{"formula": "Cu₄TaMg", "sg": "F4̄3m, #216", "xc": "EAM (force field)", "average volume per atom [Å³ per atom]": 14.5}
{"formula": "Fe₈TiHf₃", "sg": "R3m, #160", "xc": "PET-OMat-S (machine-learned potential)", "average volume per atom [Å³ per atom]": 13.7}
{"formula": "Al₇InAs₇P", "sg": "Cm, #8", "case": "+3% (100) biaxial strain", "xc": "r²SCAN", "longest P–X distance (X = first-shell neighbor) [Å]": 2.565, "(100) out-of-plane strain [%]": -1.414}
{"formula": "ZnRu₅Hf₄", "sg": "P4/mmm, #123", "case": "pressure: 15 GPa", "xc": "HSE", "electronic density of states near the Fermi level (within about 0.2 eV) [states/eV per atom]": 0.245}
{"formula": "Bi₂Se₃", "sg": "C2/m, #12", "case": "pressure: 1 GPa", "xc": "HSE06+D3", "computed lowest direct bandgap [eV]": 0.862, "measured": "Bi2Se3 (quintuple-layer structure, R-3m) at ambient pressure: band gap 0.3 eV (ARPES)"}
{"formula": "Cl", "sg": "C2/m, #12", "xc": "HSE06+D3", "computed lowest direct bandgap [eV]": 4.024, "energy relative to the I4̄3m phase [meV/atom]": -58.22}
{"formula": "AuGe₄", "sg": "Ccce, #68", "xc": "r²SCAN", "electronic density of states near the Fermi level (within about 0.2 eV) [states/eV per atom]": 0.373}
{"formula": "Y₅SiSe₄", "sg": "I4/m, #87", "xc": "HSE", "electronic density of states near the Fermi level (within about 0.2 eV) [states/eV per atom]": 0.372}
{"formula": "CdCu₂GeSe₂Te₂", "sg": "P1, #1", "case": "P1 chemical order, 50% hetero-pairs", "xc": "r²SCAN", "formation energy from the elements [eV per atom]": -0.25}
{"formula": "NiCuIr₄W₂", "sg": "P4/nmm, #129", "case": "+3% equibiaxial strain in (001), other strain components zero", "xc": "PET-OMAD-S (machine-learned potential)", "energy difference ΔE with respect to the unstrained lattice [meV/atom]": 46.99, "⟨σ∥⟩ (tension positive) [GPa]": 17.33}
{"formula": "ZnAl2Se4", "sg": "R-3m", "case": "+3% biaxial strain in the (0001) plane", "xc": "vdW-DF-C09", "computed lowest direct bandgap [eV]": 1.046, "measured": "unstrained ZnAl2Se4 (I-4): band gap 3.52 eV (13 K, optical energy gap)"}
{"formula": "Mn₃HgSe₃Te", "sg": "P3m1, #156", "case": "spin-restricted", "xc": "LDA", "computed band gap Eg [eV]": 0.00}
{"formula": "PtLaSbO₆", "sg": "P312, #149", "xc": "r²SCAN", "average volume per atom [Å³ per atom]": 14.0}
{"formula": "L12 PtFe₃", "sg": "Pm3̄m, #221", "xc": "LDA", "remark": "doubtful: the cells may differ in a second way, such as a distortion that only some of them made, so their differences needn't come from the stated change", "electronic density of states near the Fermi level (within about 0.2 eV) [states/eV per atom]": 1.306}
{"formula": "WGaAlO₆", "sg": "P3̄1c, #163", "xc": "HSE", "computed lowest direct bandgap [eV]": 4.074, "hole effective mass (harmonic mean over directions) [mₑ]": 0.984}
{"formula": "Ru₃WCu₂Ti₂", "sg": "P4mm, #99", "xc": "r²SCAN", "average volume per atom [Å³ per atom]": 13.9}
{"formula": "V2W4C3N3", "sg": "P3m1", "xc": "r²SCAN", "single-crystal elastic constant C33 [GPa]": 849.5, "single-crystal elastic constant C44 [GPa]": 226.2, "isotropic Poisson ratio (VRH)": 0.224, "longitudinal acoustic velocity (polycrystalline average) [km s⁻¹]": 7.385, "S-wave velocity of the polycrystalline material [km s⁻¹]": 4.407, "Debye temperature (elastic) [K]": 677.2}
{"formula": "Zr3V3Ir2", "sg": "Pmm2", "xc": "PET-MAD-S 1.6 (machine-learned potential)", "lowest optical-branch frequency at the BZ center (negative for an imaginary mode) [cm⁻¹]": 81.30}
{"formula": "AlInAs₂", "sg": "P3m1, #156", "case": "-3% (112̄0) biaxial strain", "xc": "HSE", "(112̄0) out-of-plane strain [%]": 2.362}
{"formula": "Al₂Ca₂O₅", "sg": "Ima2, #46", "case": "pressure: 2 GPa", "xc": "r²SCAN", "average volume per atom [Å³ per atom]": 11.2}
{"formula": "Re₃NbS₂Se₆", "sg": "P6̄m2, #187", "xc": "rev-vdW-DF2", "net spin moment [μB per atom]": 0.05}
{"formula": "Li2SrNb2O7", "sg": "I4/mmm", "xc": "LDA", "computed lowest direct bandgap [eV]": 1.944}
{"formula": "MnK₂S₂", "sg": "Ibam, #72", "case": "+1.5% [100] uniaxial strain", "xc": "LAK", "maximum site-projected spin moment [Bohr magnetons]": 4.367, "measured": "unstrained MnK2S2 (orthorhombic MnK2S2 type, Ibam): ordered moment 2.279 μB (single crystal, for Mn, 4 K, single-crystal neutron diffraction)"}
{"formula": "HgCaAs", "sg": "P6₃/mmc, #194", "xc": "GGA-PBEsol", "computed band gap Eg [eV]": 0.00}